[r²SCAN+D4] LuCuSe2 [P21/c]: volume per atom = 20.1 A^3/atom
[r2SCAN] Y2Be2O5 [C2/c]: E_f = -3.40 eV/atom
[HSE06] ordered Cs₀.₇₅Rb₀.₂₅Br [Im3̄m, No. 229]: calculated minimum direct band gap = 5.51 eV
[r2SCAN] ScMnCo₄Al₂ [I4₁/amd, No. 141]: magnetic moment per atom = 0.00 μ_B/atom
[r²SCAN+rVV10] Ni₂SiS₄ [P4/nmm, No. 129]: density = 3.22 g cm⁻³, energy relative to competing phases = 205 meV per atom, atomization energy per atom = 4.27 eV/atom
[HSE06 with spin-orbit coupling] Tl₃InCl₆ [R3̄, No. 148]: calculated E_g = 4.00 eV
[r2SCAN] Mg2CdF6 [P-31m]: density = 4.16 g cm⁻³, atomization energy per atom = 4.45 eV/atom
[r²SCAN+rVV10] ThOsBr [P3̄m1, No. 164]: volume per atom = 28.2 A^3/atom
[PBEsol] gamma-lithium metaaluminate: density = 2.62 g cm⁻³ [experimental value: density = 2.55 g/cm³ (γ)]
[r2SCAN] EuPd₂As₂ [I4/mmm, No. 139]: largest atom-resolved magnetic moment = 6.80 Bohr magnetons, J_s = 0.00 T, magnitude of the spin polarisation P at the Fermi energy = 0.0 %, FM stabilisation energy against the most favourable competing order = -11 meV per magnetic atom
[r²SCAN+D4] SbSICl₈ [C2/m, No. 12]: density = 2.93 g cm⁻³, energy relative to competing phases = 56 meV per atom
[PBE] iridium monophosphide [P6₃/mmc, No. 194], no spin: shear modulus of elasticity = 80 GPa, Young's modulus of elasticity = 213 GPa
[r²SCAN+rVV10] BeMnGeTe₄ [I4̄, No. 82]: E_f = -0.27 eV/atom
[r2SCAN] CsIO3 [Pmn21]: volume per atom = 20.6 A^3/atom [experimental value: CsIO3 (R3m): volume = 20.37 Å³/atom (296 K, diffraction)]
[r²SCAN+U] KNiF4 [Cmcm]: calculated minimum direct band gap = 0.76 eV
[r²SCAN+U] Co₈O(PO₄)₄Cl₃ [P1, No. 1]: largest atom-resolved magnetic moment = 2.78 Bohr magnetons, FM stabilisation energy against the most favourable competing order = -33 meV per magnetic atom
[PBE] NbOI2 [C2]: calculated minimum direct band gap = 0.92 eV
[r²SCAN+rVV10] La4N2S3 [Pnnm]: density = 5.38 g cm⁻³, energy relative to competing phases = -43 meV per atom, atomization energy per atom = 6.21 eV/atom
[r²SCAN+U] K₂FeO₃ [Cmcm, No. 63]: volume per atom = 17.9 A^3/atom
[the Hubbard-I limit (on PBEsol, with multiplets scaled to measurement)] GdAu₂In [Fm3̄m, No. 225]: f-ion valence in the Hubbard-I approximation = 3, Hubbard-I excitation energy for fⁿ → fⁿ⁺¹ + valence-band hole = 4.6 eV
[PBE] Li₆BaSnO₆ [R3̄m, No. 166]: density = 4.39 g cm⁻³, energy relative to competing phases = 16 meV per atom, atomization energy per atom = 4.35 eV/atom
[PBE] RbSbTeO₆ [Imma, No. 74]: volume per atom = 15.3 A^3/atom
[r2SCAN] Cu3Mn2In3Te8 [C2]: E_f = -0.40 eV/atom
[PBE] KAlW2O8 [P-3m1]: E_f = -2.39 eV/atom
[PBE] SrLuInBr₆ [P3̄1c, No. 163]: E_f = -1.69 eV/atom
[r²SCAN+rVV10] CaBi₂I₄ [P2₁/m, No. 11]: density = 5.55 g cm⁻³, energy relative to competing phases = 31 meV per atom, atomization energy per atom = 2.83 eV/atom
[a fit to the RPA's screening (on r²SCAN's bands)] KMgBi [P4/nmm, No. 129]: range-separation parameter μ = 1.06 Å⁻¹
[r²SCAN+rVV10] CsAgCd₃Te₄ [Cm, No. 8], no spin: volume per atom = 35.4 A^3/atom
[r²SCAN+rVV10] FeCoPt2 [I4/mmm]: density = 15.52 g cm⁻³, energy relative to competing phases = -27 meV per atom, atomization energy per atom = 5.83 eV/atom, electronic density of states at the Fermi level N(E_F) = 0.43 per eV per atom
[PBEsol] TlAgF₆ [P1̄, No. 2]: volume per atom = 16.0 A^3/atom
[r2SCAN] Co₃RhN [Pm3̄m, No. 221]: volume per atom = 10.7 A^3/atom
[PBE] HfMnIr2 [Fm-3m]: density = 15.98 g cm⁻³, energy relative to competing phases = 70 meV per atom, atomization energy per atom = 6.81 eV/atom, electronic density of states at the Fermi level N(E_F) = 0.23 per eV per atom